Relaxed structures from a DFT study of interstitial Ag in InSb (F-43m)

They can include metastable forms and reference structures, such as a clean host or a free molecule. Learned potentials proposed many of the starting structures, and made any amorphous part.

A periodic cell (AgIn27Sb27, charge +1), relaxed in r2SCAN+rVV10 with forces of up to 0.12 eV/Å left:
55
Lattice="9.7811 0 -9.7811 0 9.7811 -9.7811 9.7811 9.7811 0" pbc="T T T"
Sb 11.429 11.392 -17.946
Sb 14.676 14.654 -17.945
Sb 17.916 17.895 -17.937
Sb 11.409 8.131 -14.677
Sb 14.673 11.403 -14.692
Sb 11.359 14.613 -14.739
Sb 17.923 14.663 -14.687
Sb 14.683 17.948 -14.701
Sb 8.137 11.395 -14.642
In 13.038 13.004 -13.056
Ag 12.997 16.242 -13.057
In 6.543 6.514 -13.041
In 9.794 9.757 -13.045
Sb 17.915 11.402 -11.456
Sb 11.405 4.877 -11.422
Sb 14.663 8.125 -11.426
Sb 8.147 8.157 -11.409
Sb 4.883 11.405 -11.415
Sb 11.405 11.4 -11.416
Sb 14.705 14.627 -11.382
Sb 8.153 14.655 -11.42
Sb 11.369 17.959 -11.391
In 9.794 6.522 -9.806
In 6.511 9.778 -9.788
In 13.035 9.75 -9.807
In 9.77 13.019 -9.794
In 13.03 16.286 -9.765
In 9.707 0.039 -9.742
In 6.578 3.191 -9.717
Sb 8.139 4.934 -8.16
Sb 4.883 8.152 -8.165
Sb 11.397 8.155 -8.159
Sb 8.135 11.409 -8.167
Sb 14.631 11.395 -8.158
Sb 11.389 14.651 -8.168
In 6.556 0.036 -6.568
In 9.69 3.177 -6.606
In 13.035 6.504 -6.563
In 6.492 6.532 -6.511
In 3.256 9.757 -6.514
In 9.765 9.786 -6.544
In 6.521 13.033 -6.53
In 13.029 13.048 -6.523
In 9.784 16.287 -6.523
Sb 4.882 4.882 -4.898
Sb 8.145 8.159 -4.912
Sb 11.389 11.411 -4.917
In 6.501 3.265 -3.256
In 3.252 6.499 -3.268
In 9.751 6.51 -3.281
In 6.495 9.754 -3.275
In 13.021 9.803 -3.274
In 9.781 13.044 -3.277
In 3.259 3.26 -0.014
In 6.513 6.499 -0.022

A periodic cell (AgIn27Sb27, charge -1), relaxed in r2SCAN+rVV10:
55
Lattice="9.7811 0 -9.7811 0 9.7811 -9.7811 9.7811 9.7811 0" pbc="T T T"
In 16.308 16.322 -19.53
Sb 11.408 11.308 -18.061
Sb 18.012 17.948 -17.966
Sb 14.673 14.68 -17.928
In 9.767 6.534 -16.267
In 13.048 9.817 -16.31
Sb 11.296 14.501 -14.792
Sb 11.431 8.172 -14.671
Sb 8.124 11.388 -14.678
Sb 14.701 11.421 -14.671
Sb 17.894 14.69 -14.656
Sb 14.692 17.952 -14.745
Ag 13.189 16.031 -13.255
In 9.766 16.199 -13.122
In 9.776 3.292 -13.046
In 13.069 6.562 -13.022
In 9.794 9.8 -13.045
In 16.331 9.816 -13.025
In 6.539 13.05 -13.034
In 13.043 13.024 -13.047
In 16.253 16.307 -13.009
Sb 11.59 17.763 -11.584
Sb 11.435 4.906 -11.418
Sb 8.152 8.157 -11.426
Sb 14.704 8.188 -11.389
Sb 4.908 11.414 -11.412
Sb 11.412 11.429 -11.391
Sb 18.041 11.373 -11.393
Sb 8.144 14.688 -11.384
Sb 14.749 14.583 -11.308
In 9.882 19.34 -9.962
In 9.806 6.545 -9.795
In 6.545 9.785 -9.777
In 13.054 9.807 -9.771
In 3.268 13.038 -9.78
In 9.783 13.057 -9.779
In 6.618 3.136 -9.74
In 3.323 6.47 -9.731
Sb 8.16 4.934 -8.166
Sb 4.912 8.168 -8.138
Sb 11.43 8.168 -8.143
Sb 8.164 11.432 -8.147
Sb 14.67 11.434 -8.113
Sb 11.394 14.683 -8.122
In 9.695 3.079 -6.696
In 16.352 9.751 -6.618
In 3.261 3.292 -6.493
In 6.543 6.543 -6.499
In 12.976 6.458 -6.52
In 9.776 9.779 -6.537
In 6.52 13.047 -6.532
Sb 4.909 4.916 -4.871
Sb 8.178 8.175 -4.868
Sb 11.393 11.432 -4.901
In 3.315 0.027 -3.331

A periodic cell (AgIn27Sb27, charge -1, atomic moments summing to 1.1 μB), relaxed in r2SCAN+rVV10:
55
Lattice="9.7811 0 -9.7811 0 9.7811 -9.7811 9.7811 9.7811 0" pbc="T T T"
Sb 14.712 14.676 -17.955
Sb 11.405 11.442 -17.947
Sb 17.933 17.946 -17.948
In 13.039 9.836 -16.307
In 9.783 13.045 -16.292
In 13.031 16.262 -16.318
In 16.305 19.549 -16.302
Sb 11.425 8.179 -14.68
Sb 8.136 11.417 -14.679
Sb 14.676 11.473 -14.663
Ag 14.621 14.512 -14.68
Sb 17.956 14.652 -14.708
Sb 14.667 17.922 -14.681
Sb 11.404 14.661 -14.634
In 9.73 9.744 -13.073
In 16.284 16.242 -13.056
In 13.055 6.56 -13.035
In 16.311 9.837 -13.04
In 6.524 13.047 -13.036
In 13.047 19.547 -13.042
In 12.919 12.935 -12.938
Sb 11.429 4.916 -11.417
Sb 8.122 8.109 -11.436
Sb 14.688 8.204 -11.411
Sb 4.885 11.414 -11.425
Sb 17.952 11.455 -11.4
Sb 14.628 14.64 -11.393
Sb 8.157 14.684 -11.414
Sb 11.4 17.945 -11.413
Sb 11.32 11.31 -11.334
In 9.783 0.015 -9.783
In 6.521 3.27 -9.764
In 3.251 6.547 -9.773
In 9.771 6.508 -9.792
In 6.497 9.754 -9.822
In 9.781 13.068 -9.773
In 13.059 9.767 -9.736
Sb 8.216 11.329 -8.219
Sb 8.15 4.908 -8.136
Sb 11.411 8.128 -8.147
Sb 4.887 8.178 -8.137
Sb 14.679 11.423 -8.128
Sb 11.428 14.684 -8.138
In 6.605 12.967 -6.625
In 3.282 3.283 -6.502
In 0.011 6.546 -6.535
In 6.533 6.556 -6.511
In 9.823 9.771 -6.501
Sb 4.909 4.926 -4.875
Sb 8.159 8.196 -4.873
Sb 11.44 11.422 -4.884
In 0.025 3.273 -3.266
In 9.762 6.522 -3.264
In 3.273 3.272 -0.007
In 6.524 6.531 -0.038

A periodic cell (AgIn27Sb27, atomic moments summing to 0.5 μB), relaxed in r2SCAN+rVV10 with forces of up to 0.12 eV/Å left:
55
Lattice="9.7811 0 -9.7811 0 9.7811 -9.7811 9.7811 9.7811 0" pbc="T T T"
Sb 11.442 11.363 -17.985
Sb 17.984 17.902 -17.982
Sb 14.674 14.671 -17.931
Sb 11.328 14.593 -14.752
Sb 11.421 8.148 -14.674
Sb 8.141 11.386 -14.674
Sb 14.682 11.425 -14.673
Sb 17.925 14.672 -14.67
Sb 14.729 17.965 -14.739
Ag 13.18 16.102 -13.203
In 13.083 19.55 -13.079
In 6.528 6.523 -13.027
In 9.796 9.779 -13.045
In 6.524 13.032 -13.049
In 13.039 13.035 -13.041
Sb 11.486 17.857 -11.471
Sb 11.427 4.884 -11.422
Sb 14.685 8.149 -11.419
Sb 8.159 8.16 -11.411
Sb 4.904 11.4 -11.417
Sb 11.412 11.417 -11.406
Sb 17.997 11.366 -11.437
Sb 8.149 14.655 -11.409
Sb 14.75 14.606 -11.336
In 9.811 6.529 -9.801
In 6.539 9.788 -9.775
In 13.053 9.778 -9.798
In 3.279 13.038 -9.793
In 9.785 13.038 -9.778
In 6.518 16.286 -9.791
In 9.834 19.485 -9.838
In 6.629 3.153 -9.744
In 3.307 6.482 -9.748
Sb 8.165 4.926 -8.166
Sb 11.417 8.168 -8.157
Sb 14.67 11.411 -8.157
Sb 4.908 8.161 -8.148
Sb 8.159 11.421 -8.145
Sb 11.412 14.661 -8.143
In 9.722 3.142 -6.631
In 16.379 9.781 -6.632
In 3.273 3.26 -6.517
In 0.006 6.513 -6.511
In 6.528 6.526 -6.516
In 13.017 6.506 -6.537
In 3.275 9.78 -6.511
In 9.785 9.785 -6.528
In 6.523 13.044 -6.526
Sb 4.903 4.891 -4.893
Sb 8.16 8.163 -4.897
Sb 11.423 11.406 -4.899
In 0.014 3.262 -3.277
In 3.272 6.52 -3.264
In 9.755 6.48 -3.295
In 6.521 9.783 -3.27

A periodic cell (AgIn27Sb27, charge +1), relaxed in r2SCAN+rVV10 with forces of up to 0.12 eV/Å left:
55
Lattice="9.7811 0 -9.7811 0 9.7811 -9.7811 9.7811 9.7811 0" pbc="T T T"
Sb 11.399 11.404 -17.975
Sb 14.645 14.667 -17.999
Sb 17.97 17.894 -18.006
In 6.618 9.67 -16.273
In 16.236 13.044 -16.336
Sb 11.444 8.103 -14.756
Sb 17.976 14.631 -14.784
Sb 8.139 11.446 -14.71
Sb 14.623 11.431 -14.68
Sb 11.372 14.697 -14.721
Sb 14.631 17.906 -14.727
In 6.639 6.57 -13.204
In 9.734 9.683 -13.194
In 16.267 9.802 -13.075
In 12.995 13.082 -13.081
Sb 11.394 4.88 -11.455
Sb 4.867 11.404 -11.458
Sb 11.29 11.381 -11.493
Sb 8.114 14.706 -11.472
Sb 14.753 14.743 -11.523
Sb 11.402 17.928 -11.459
Sb 8.149 8.157 -11.438
Sb 14.64 8.181 -11.445
Sb 17.897 11.413 -11.441
Ag 13.232 12.855 -10.034
In 13.081 16.327 -9.853
In 6.525 3.263 -9.79
In 9.768 6.499 -9.828
In 16.268 6.535 -9.827
In 6.502 9.794 -9.826
In 12.991 9.772 -9.808
In 9.674 13.032 -9.832
Sb 11.466 14.594 -8.259
Sb 8.137 4.907 -8.169
Sb 4.896 8.162 -8.186
Sb 11.362 8.152 -8.187
Sb 8.101 11.407 -8.163
Sb 14.703 11.343 -8.104
In 9.783 3.258 -6.575
In 13.014 6.504 -6.599
In 3.265 9.793 -6.568
In 9.753 9.783 -6.554
In 9.835 16.26 -6.621
In 3.272 3.224 -6.499
In 6.514 6.538 -6.546
Sb 4.889 4.906 -4.923
Sb 8.119 8.18 -4.917
Sb 11.38 11.394 -4.913
In 6.488 3.265 -3.283
In 3.259 6.51 -3.274
In 9.756 6.546 -3.308
In 13.028 9.772 -3.301
In 9.76 13.029 -3.283
In 9.783 9.792 -0.061
In 3.236 3.244 -0.049

A periodic cell (AgIn27Sb27, charge +1), relaxed in r2SCAN+rVV10 with forces of up to 0.11 eV/Å left:
55
Lattice="9.7811 0 -9.7811 0 9.7811 -9.7811 9.7811 9.7811 0" pbc="T T T"
In 13.055 13.038 -19.496
In 16.323 16.31 -19.5
Sb 11.391 11.444 -17.877
Sb 14.689 14.676 -17.892
Sb 17.925 17.965 -17.875
In 9.779 6.54 -16.268
In 13.051 9.815 -16.279
In 16.318 13.05 -16.265
In 13.073 16.306 -16.268
In 6.505 9.755 -16.212
In 9.834 13.113 -16.229
Sb 11.497 8.101 -14.665
Sb 14.685 11.426 -14.645
Sb 11.428 14.736 -14.598
Sb 17.939 14.686 -14.645
Sb 14.642 17.949 -14.593
Sb 8.235 11.36 -14.52
In 9.768 3.276 -13.008
In 6.542 6.531 -13.018
In 16.324 9.808 -13.02
In 6.561 13.023 -12.955
In 13.066 13.057 -13.028
In 9.943 9.679 -12.948
Sb 11.511 4.856 -11.455
Sb 14.728 8.111 -11.43
Sb 8.16 8.161 -11.382
Sb 4.893 11.417 -11.358
Sb 17.917 11.447 -11.369
Sb 11.441 11.461 -11.367
Sb 8.167 14.697 -11.362
Sb 14.632 14.74 -11.394
Sb 11.378 17.987 -11.358
In 9.954 6.58 -9.889
In 13.03 9.688 -9.857
In 16.265 13.104 -9.81
In 9.754 0.045 -9.722
In 3.235 6.578 -9.744
In 6.539 9.8 -9.743
In 9.781 13.06 -9.731
Sb 8.23 5.016 -8.217
Sb 14.59 11.384 -8.158
Sb 4.89 8.187 -8.132
Sb 11.442 8.164 -8.101
Sb 8.162 11.425 -8.117
Sb 11.407 14.708 -8.127
Ag 7.044 2.815 -6.962
In 6.566 6.579 -6.539
In 9.794 9.803 -6.494
In 13 13.048 -6.504
Sb 5.008 4.817 -4.95
Sb 8.168 8.181 -4.866
Sb 11.401 11.43 -4.85
In 3.388 6.452 -3.312
In 3.239 0.037 -3.2
In 9.768 6.563 -3.206

A periodic cell (AgIn27Sb27, charge +1), relaxed in r2SCAN+rVV10 with forces of up to 0.12 eV/Å left:
55
Lattice="9.7811 0 -9.7811 0 9.7811 -9.7811 9.7811 9.7811 0" pbc="T T T"
Sb 11.456 11.473 -17.991
Sb 14.7 14.734 -17.983
Sb 17.957 17.989 -17.962
In 13.044 9.825 -16.334
In 16.317 13.12 -16.333
Sb 11.429 8.196 -14.71
Sb 8.18 11.49 -14.724
Sb 14.659 11.486 -14.726
Sb 11.501 14.698 -14.675
Sb 17.951 14.736 -14.712
Sb 14.698 18.01 -14.704
In 9.798 3.333 -13.086
In 6.552 6.591 -13.095
In 9.796 9.834 -13.109
In 13.078 13.014 -12.969
In 16.168 9.923 -12.934
Sb 11.445 4.937 -11.463
Sb 8.156 8.232 -11.465
Sb 4.931 11.484 -11.456
Sb 8.177 14.741 -11.454
Sb 14.679 14.767 -11.458
Sb 14.614 8.182 -11.376
Sb 11.378 11.429 -11.401
Sb 17.972 11.475 -11.434
Sb 11.457 18.021 -11.441
In 9.764 6.546 -9.884
In 16.182 12.987 -9.875
In 9.805 0.048 -9.799
In 3.263 6.577 -9.803
In 6.549 9.859 -9.817
In 9.775 13.108 -9.797
In 12.961 9.783 -9.744
Sb 8.093 4.897 -8.292
Sb 4.898 8.235 -8.213
Sb 14.626 11.414 -8.154
Sb 8.157 11.477 -8.166
Sb 11.425 14.724 -8.187
Sb 11.324 8.135 -8.119
In 6.559 0.058 -6.552
In 9.811 3.298 -6.598
In 0.024 6.573 -6.561
In 6.499 6.617 -6.564
In 3.275 3.339 -6.543
In 13.102 6.575 -6.55
In 9.758 9.864 -6.489
Ag 9.425 6.29 -6.228
Sb 4.931 4.95 -4.929
Sb 11.437 11.483 -4.912
Sb 8.069 8.312 -4.827
In 3.297 0.08 -3.296
In 6.562 3.325 -3.299
In 3.285 6.567 -3.312
In 9.812 6.615 -3.256
In 3.301 3.323 -0.05
In 6.557 6.583 -0.033

A periodic cell (AgIn27Sb27, charge +1), relaxed in r2SCAN+rVV10:
55
Lattice="9.7811 0 -9.7811 0 9.7811 -9.7811 9.7811 9.7811 0" pbc="T T T"
Sb 11.396 11.442 -17.962
Sb 14.667 14.694 -17.96
Sb 17.966 18.003 -17.928
In 13.042 9.826 -16.344
Sb 14.742 11.527 -14.792
Sb 11.4 8.161 -14.679
Sb 8.152 11.446 -14.69
Sb 11.398 14.697 -14.706
Sb 17.975 14.72 -14.657
Sb 14.677 17.947 -14.689
In 6.52 6.553 -13.054
Ag 13.222 9.775 -13.07
In 16.279 9.798 -13.074
In 13.068 13.098 -13.098
In 13.044 6.497 -13.011
In 9.734 9.803 -13.04
Sb 8.192 14.667 -11.458
Sb 11.389 4.885 -11.409
Sb 8.14 8.162 -11.404
Sb 4.893 11.422 -11.433
Sb 11.441 11.424 -11.429
Sb 17.913 11.422 -11.446
Sb 14.684 14.693 -11.431
Sb 11.419 17.946 -11.438
Sb 14.725 8.093 -11.33
In 9.772 6.529 -9.79
In 3.29 6.564 -9.811
In 6.519 9.814 -9.789
In 9.825 13.103 -9.783
In 16.303 13.054 -9.812
In 13.047 9.769 -9.726
In 6.66 16.249 -9.715
Sb 8.137 4.898 -8.178
Sb 4.899 8.18 -8.157
Sb 8.21 11.419 -8.204
Sb 14.685 11.438 -8.162
Sb 11.475 14.699 -8.165
Sb 11.387 8.145 -8.144
In 6.517 6.525 -6.55
In 6.663 13.158 -6.632
In 9.785 16.296 -6.584
In 6.515 0.031 -6.517
In 3.279 3.269 -6.513
In 9.774 3.287 -6.548
In 13.051 6.542 -6.528
In 9.778 9.793 -6.514
Sb 4.895 4.918 -4.898
Sb 8.12 8.163 -4.916
Sb 11.422 11.416 -4.908
In 3.268 0.011 -3.277
In 6.511 3.275 -3.274
In 9.785 6.561 -3.294
In 9.792 13.03 -3.28
In 9.796 9.815 -0.052
In 3.271 3.265 -0.024

A periodic cell (AgIn64Sb64, charge +1), relaxed in r2SCAN+rVV10:
129
Lattice="-13.0415 0 13.0415 0 13.0415 13.0415 -13.0415 13.0415 0" pbc="T T T"
In -3.261 3.26 0.006
In -9.779 9.782 0.036
In -0.065 0.06 0.06
In -6.457 6.453 0.066
In -3.265 0.003 3.263
In -6.515 3.257 3.265
In -0.009 3.258 3.259
In -9.784 6.528 3.268
In -3.265 6.516 3.259
In -13.038 9.779 3.269
In -6.527 9.786 3.269
In -9.782 13.04 3.27
Sb -4.891 4.89 4.892
Sb -8.152 8.153 4.893
Sb -11.412 11.411 4.894
Sb -14.674 14.669 4.891
In -0.077 6.447 6.445
In -6.472 0.051 6.468
In -9.784 3.273 6.524
In -3.268 3.253 6.518
In -13.041 6.525 6.523
In -6.521 6.524 6.521
In -16.293 9.781 6.526
In -9.781 9.783 6.524
In -3.269 9.787 6.524
In -13.042 13.041 6.521
In -6.522 13.043 6.52
In -9.78 16.294 6.525
Sb -4.893 8.154 8.149
Sb -8.149 11.414 8.148
Sb -8.152 4.897 8.15
Sb -11.413 8.155 8.151
Sb -14.669 11.413 8.152
Sb -17.93 14.676 8.168
Sb -11.409 14.668 8.151
Sb -14.685 17.916 8.165
In -9.787 0.042 9.783
In -13.04 3.274 9.779
In -6.527 3.272 9.783
In -16.295 6.53 9.781
In -9.783 6.527 9.78
In -3.268 6.527 9.78
In -19.525 9.785 9.79
In -13.039 9.785 9.783
In -6.524 9.783 9.779
In -0.033 9.781 9.771
In -16.292 13.041 9.784
In -9.78 13.038 9.781
In -3.27 13.04 9.777
In -13.033 16.295 9.783
In -6.525 16.294 9.779
In -9.779 19.528 9.777
Sb -11.413 4.898 11.411
Sb -14.67 8.155 11.412
Sb -8.15 8.154 11.409
Sb -17.927 11.425 11.424
Sb -11.41 11.414 11.412
Sb -4.892 11.411 11.408
Sb -21.187 14.681 11.42
Sb -14.669 14.674 11.413
Sb -8.149 14.667 11.411
Sb -17.933 17.936 11.41
Sb -11.414 17.93 11.418
Sb -14.668 21.184 11.414
In -9.783 3.274 13.038
In -13.043 6.525 13.043
In -6.523 6.524 13.038
In -16.293 9.786 13.04
In -9.78 9.782 13.038
In -3.265 9.779 13.031
In -13.04 13.042 13.041
In -6.519 13.039 13.041
In -19.559 13.053 13.048
In -16.304 16.304 13.037
In -9.779 16.292 13.038
In -13.048 19.553 13.046
Sb -14.673 4.893 14.671
Sb -17.924 8.168 14.681
Sb -11.411 8.154 14.668
Sb -21.185 11.424 14.675
Sb -14.671 11.416 14.673
Sb -8.151 11.411 14.668
Sb -24.44 14.682 14.679
Sb -17.931 14.68 14.672
Sb -11.413 14.673 14.671
Sb -4.891 14.67 14.672
Sb -21.191 17.936 14.67
Sb -14.677 17.929 14.673
Sb -8.166 17.92 14.687
Sb -17.931 21.193 14.666
Sb -11.421 21.184 14.671
Sb -14.684 24.437 14.682
In -9.78 6.528 16.293
In -13.035 9.787 16.294
In -6.524 9.779 16.291
In -16.304 13.046 16.3
In -9.782 13.039 16.292
In -19.565 16.306 16.302
In -13.04 16.305 16.301
In -16.302 19.568 16.299
Sb -14.686 8.17 17.917
Sb -17.932 11.416 17.93
Sb -11.418 11.423 17.93
Sb -21.19 14.673 17.931
Sb -14.676 14.679 17.927
Sb -8.167 14.68 17.926
Sb -24.437 17.919 17.917
Sb -17.928 17.933 17.926
Sb -11.414 17.936 17.932
Sb -21.181 21.183 17.928
Sb -14.671 21.191 17.933
Sb -17.927 24.437 17.926
In -9.784 9.777 19.524
In -13.048 13.054 19.553
In -16.302 16.307 19.563
In -19.552 19.558 19.557
Sb -24.502 21.139 21.136
Sb -14.674 11.424 21.18
Sb -17.932 14.674 21.188
Sb -11.421 14.681 21.183
Sb -21.181 17.929 21.182
Sb -14.673 17.937 21.191
Sb -17.931 21.189 21.187
Sb -21.164 24.485 21.165
Ag -22.854 22.777 22.822
Sb -14.682 14.683 24.436
Sb -17.921 17.922 24.437
Sb -21.147 21.151 24.497
Sb -24.492 24.494 24.491

A periodic cell (AgIn27Sb27, charge +1), relaxed in r2SCAN+rVV10 with forces of up to 0.10 eV/Å left:
55
Lattice="9.7811 0 -9.7811 0 9.7811 -9.7811 9.7811 9.7811 0" pbc="T T T"
Sb 11.444 11.358 -17.982
Sb 17.984 17.886 -17.991
Sb 14.645 14.691 -17.937
In 16.249 13.093 -16.249
Sb 11.415 8.146 -14.668
Sb 8.153 11.407 -14.664
Sb 11.325 14.625 -14.723
Sb 17.938 14.689 -14.65
Sb 14.726 18.009 -14.728
Sb 14.647 11.411 -14.645
Ag 13.781 15.563 -13.777
In 9.793 9.775 -13.054
In 6.633 6.584 -12.975
In 12.981 12.942 -12.972
Sb 11.471 17.871 -11.468
Sb 11.415 4.883 -11.421
Sb 14.667 8.143 -11.419
Sb 4.894 11.419 -11.42
Sb 17.984 11.353 -11.444
Sb 8.144 14.67 -11.416
Sb 8.18 8.225 -11.335
Sb 11.341 11.396 -11.34
Sb 14.731 14.621 -11.32
In 3.282 6.505 -9.759
In 9.793 6.494 -9.794
In 13.057 9.773 -9.793
In 9.847 19.494 -9.841
In 6.634 3.151 -9.746
In 6.496 9.83 -9.734
In 9.739 13.075 -9.729
Sb 11.334 8.224 -8.183
Sb 14.665 11.404 -8.152
Sb 8.153 4.906 -8.148
Sb 4.894 8.153 -8.141
Sb 8.101 11.468 -8.098
Sb 11.421 14.671 -8.137
In 6.632 0.017 -6.627
In 9.755 3.157 -6.624
In 12.975 6.588 -6.63
In 3.271 3.265 -6.513
In 0.012 6.513 -6.51
In 6.514 6.524 -6.51
In 3.267 9.769 -6.508
In 9.74 9.83 -6.494
Sb 4.894 4.893 -4.889
Sb 8.145 8.153 -4.893
Sb 11.424 11.418 -4.894
In 3.284 0.008 -3.279
In 0.012 3.258 -3.271
In 6.519 3.265 -3.262
In 3.259 6.515 -3.261
In 9.762 6.507 -3.276
In 6.51 9.767 -3.265
In 3.268 3.262 -0.013
In 6.507 6.507 -0.014

A periodic cell (AgIn64Sb64, charge +1), relaxed in r2SCAN+rVV10:
129
Lattice="-13.0415 0 13.0415 0 13.0415 13.0415 -13.0415 13.0415 0" pbc="T T T"
In -6.408 6.41 0.041
In -9.767 9.771 0.029
In -3.247 6.498 3.25
In -9.769 6.518 3.268
In -13.036 9.78 3.274
In -6.519 9.771 3.27
In -9.781 13.039 3.275
Sb -4.883 4.881 4.884
Sb -8.145 8.146 4.897
Sb -11.406 11.407 4.902
Sb -14.658 14.656 4.877
In -6.408 0.032 6.41
In -0.037 6.413 6.412
In -9.769 3.263 6.521
In -13.023 6.518 6.521
In -6.513 6.512 6.514
In -16.276 9.774 6.529
In -9.776 9.776 6.524
In -3.267 9.77 6.521
In -13.036 13.036 6.525
In -6.522 13.027 6.523
In -16.289 16.286 6.501
In -9.777 16.28 6.531
Sb -8.145 4.894 8.146
Sb -4.896 8.145 8.146
Sb -11.403 8.149 8.152
Sb -14.663 11.41 8.161
Sb -8.151 11.405 8.153
Sb -17.92 14.673 8.153
Sb -11.411 14.665 8.161
Sb -14.676 17.92 8.15
In -9.769 0.02 9.77
In -13.036 3.267 9.78
In -6.52 3.263 9.77
In -16.275 6.523 9.777
In -9.775 6.519 9.775
In -3.267 6.519 9.77
In -19.45 9.842 9.843
In -13.028 9.779 9.781
In -6.523 9.775 9.777
In -0.028 9.774 9.772
In -9.781 13.03 9.782
In -3.274 13.039 9.781
In -16.281 13.054 9.78
In -13.052 16.286 9.778
In -6.529 16.279 9.778
In -9.842 19.46 9.847
Sb -11.406 4.897 11.405
Sb -8.152 8.149 11.403
Sb -14.662 8.158 11.412
Sb -11.415 11.415 11.415
Sb -4.901 11.408 11.407
Sb -21.189 14.684 11.409
Sb -14.677 14.683 11.43
Sb -8.16 14.665 11.412
Sb -17.931 17.929 11.399
Sb -14.689 21.191 11.41
Sb -17.901 11.483 11.483
Sb -11.481 17.907 11.482
In -9.781 3.268 13.036
In -13.036 6.518 13.035
In -6.521 6.519 13.024
In -9.782 9.779 13.028
In -3.274 9.781 13.038
In -13.041 13.043 13.042
In -6.524 13.036 13.036
In -16.282 9.777 13.053
In -19.587 13.087 13.088
In -16.313 16.315 13.052
In -9.778 16.286 13.052
In -13.087 19.592 13.088
Sb -24.431 14.639 14.64
Sb -14.636 24.429 14.638
Sb -14.658 4.875 14.66
Sb -17.918 8.153 14.678
Sb -11.413 8.158 14.662
Sb -21.188 11.412 14.692
Sb -14.68 11.432 14.679
Sb -8.161 11.41 14.663
Sb -17.938 14.706 14.704
Sb -11.429 14.683 14.678
Sb -4.876 14.655 14.66
Sb -21.185 17.936 14.66
Sb -14.703 17.942 14.704
Sb -8.149 17.919 14.678
Sb -17.939 21.184 14.663
Sb -11.407 21.189 14.69
In -9.779 6.524 16.275
In -13.054 9.777 16.28
In -6.53 9.774 16.277
In -16.314 13.053 16.315
In -9.779 13.053 16.281
In -26.072 16.259 16.263
In -19.575 16.33 16.331
In -13.052 16.315 16.313
In -6.5 16.285 16.292
In -16.331 19.574 16.331
In -16.259 26.068 16.259
Sb -14.675 8.153 17.921
Sb -17.93 11.404 17.933
Sb -11.484 11.483 17.899
Sb -21.185 14.665 17.941
Sb -14.703 14.705 17.939
Sb -8.152 14.671 17.922
Sb -24.418 17.881 17.883
Sb -11.398 17.928 17.931
Sb -21.213 21.208 17.921
Sb -14.661 21.183 17.939
Sb -17.879 24.412 17.879
Sb -17.973 17.972 17.973
In -9.846 9.845 19.451
In -13.087 13.086 19.587
In -16.33 16.33 19.574
In -19.606 19.604 19.604
Sb -24.551 21.144 21.139
Sb -21.138 24.544 21.137
Sb -14.689 11.412 21.189
Sb -17.94 14.665 21.185
Sb -11.408 14.684 21.189
Sb -21.212 17.927 21.214
Sb -14.659 17.935 21.185
Sb -17.921 21.206 21.211
Ag -22.094 22.094 22.097
Sb -14.639 14.638 24.433
Sb -17.88 17.879 24.42
Sb -24.409 24.409 24.414
Sb -21.132 21.141 24.554
In -26.041 26.042 26.042
In -16.26 16.258 26.074

A periodic cell (AgIn27Sb27, charge +1), relaxed in HSE06:
55
Lattice="9.7811 0 -9.7811 0 9.7811 -9.7811 9.7811 9.7811 0" pbc="T T T"
Sb 11.427 11.394 -17.944
Sb 14.673 14.652 -17.946
Sb 17.918 17.898 -17.938
Sb 11.407 8.131 -14.678
Sb 14.671 11.4 -14.693
Sb 11.353 14.608 -14.742
Sb 17.924 14.659 -14.688
Sb 14.687 17.952 -14.706
Sb 8.138 11.393 -14.648
In 13.036 12.999 -13.056
Ag 12.999 16.242 -13.055
In 6.549 6.514 -13.043
In 9.792 9.758 -13.047
Sb 17.918 11.4 -11.452
Sb 11.403 4.878 -11.422
Sb 14.662 8.129 -11.426
Sb 8.148 8.156 -11.41
Sb 4.887 11.407 -11.415
Sb 11.402 11.399 -11.416
Sb 14.709 14.621 -11.377
Sb 8.149 14.655 -11.419
Sb 11.364 17.963 -11.388
In 3.252 6.511 -9.759
In 9.791 6.52 -9.805
In 6.512 9.779 -9.788
In 13.036 9.755 -9.805
In 9.772 13.024 -9.791
In 9.712 0.043 -9.739
In 6.576 3.189 -9.721
Sb 8.139 4.924 -8.162
Sb 4.886 8.153 -8.16
Sb 11.396 8.153 -8.164
Sb 8.139 11.406 -8.166
Sb 14.634 11.396 -8.158
Sb 11.393 14.655 -8.164
In 6.555 0.037 -6.572
In 9.692 3.178 -6.604
In 13.031 6.507 -6.569
In 6.496 6.525 -6.514
In 3.253 9.759 -6.516
In 9.768 9.783 -6.54
In 6.52 13.031 -6.532
In 13.028 13.045 -6.523
In 9.783 16.288 -6.523
Sb 4.88 4.88 -4.9
Sb 8.141 8.156 -4.912
Sb 11.391 11.41 -4.912
In 3.244 0.03 -3.271
In 6.503 3.263 -3.262
In 3.252 6.501 -3.269
In 9.743 6.51 -3.282
In 6.497 9.758 -3.274
In 9.779 13.044 -3.275
In 3.256 3.26 -0.016
In 6.51 6.503 -0.02
